K2NiSe2O6 (R-3m): theory against experiment

Lattice constant a
- calculated, PBE+U: 5.574 Å
- measured: 5.487 Å

Lattice constant c
- calculated, PBE+U: 18.81 Å
- measured: 18.472 Å